DFT results

compound	space group	measured	theory	remark	E_f [eV atom⁻¹]
CoNiGeSi	Pmn2_1	-	AM05	doubtful: it includes the strain energy of another functional's geometry	-0.4
ordered AlAs0.2Sb0.2P0.6	Pm	-	PET-OMAD-S (machine-learned potential)	-	-0.4
ordered CuIn0.5Al0.5O2	P-3m1	-	PBE+D3(BJ)	doubtful: it includes the strain energy of another functional's geometry	-1.5
Ga4Sc2AlInO12	P1	-	r2SCAN	-	-2.6
ordered PtGe0.5Si0.5	Pmma	-	rev-vdW-DF2	doubtful: it includes the strain energy of another functional's geometry	-0.5
bismuth sulfide	R-3m	Bi2S3 (Pnma): formation enthalpy -143.1 kJ/mol, or -0.2966 eV/atom (298 K, tabulated standard enthalpy of formation)	PBE+D3(BJ)	-	-0.5
NaKHCl	I-4m2	-	r2SCAN	-	-1.1
K2H4PN	Pm	-	r2SCAN	-	-0.4
Zn4SSeTe2	Pmm2	-	PBE	-	-0.6
Ba2Pd4Bi3As	I4mm	-	r2SCAN	-	-0.6
In2GaAl3P3N3	Cm	-	PBEsol	doubtful: it includes the strain energy of another functional's geometry	-0.5
Co5Ni	P2/m	-	SevenNet-l3i5 (machine-learned potential)	-	0.0
TaMoGe2Si2	I41md	-	PBE	-	-0.3
Ti2TaW3	P3m1	-	PET-OMAD-S (machine-learned potential)	-	-0.1
B27 titanium monosilicide	-	formation enthalpy -39.2 kcal/mol (orthorhombic)	PBE	-	-0.8
NiSnAs2	R3m	-	PET-OMat-S (machine-learned potential)	-	0.0
ordered Sc0.5Al0.25In0.25N	Pmmm	-	LDA	-	-1.4
ordered Tl3Si0.5Ge0.5F7	Cmmm	-	r2SCAN	-	-2.5
B2 nickel monoaluminide	-	formation enthalpy -120 kJ/mol (B2)	optB86b-vdW	doubtful: it includes the strain energy of another functional's geometry	-0.7
SnSi3O8	C2	-	PBE+D3	doubtful: it includes the strain energy of another functional's geometry	-2.5
Bh CoPt	P-6m2	CoPt (P4/mmm): formation enthalpy -26.8 kJ/mol (ordered)	r2SCAN	-	-0.1
Cd3Hg3S5Se	P3m1	-	PBEsol	-	-0.4
Lu2Al2GeSi	Imm2	-	RPBE+D3	doubtful: it includes the strain energy of another functional's geometry	-0.5
Cu2SSe	P3m1	-	PBE	-	-0.1